First-principles data

1T'-molybdenum ditelluride, sheet, 3L by LDA -> work function φ 4.69 eV; vs experiment: MoTe2 (1T' (monoclinic), P21/m): work function 4.5 eV (film, UPS)
zinc blende Si₀.₅Ge₀.₅ (space group No. 216), (110)-oriented surface, 3.9 Å layer with hydrogen surface passivation by PBEsol -> calculated minimum direct energy gap 2.087 eV
aluminum chloride, germanium atom occupying an aluminum lattice site in a sheet, dopant: Ge, 25% by PBEsol -> cell spin magnetic moment 1 Bohr magnetons, largest atomic spin magnetic moment 0.263 Bohr magnetons
W2GeSi3 (space group Amm2), neutral Ge vacancy, 36-atom cell by r²SCAN+D3(BJ) -> electronic density of states near the Fermi level (within about 0.4 eV) 0.275 states/eV per atom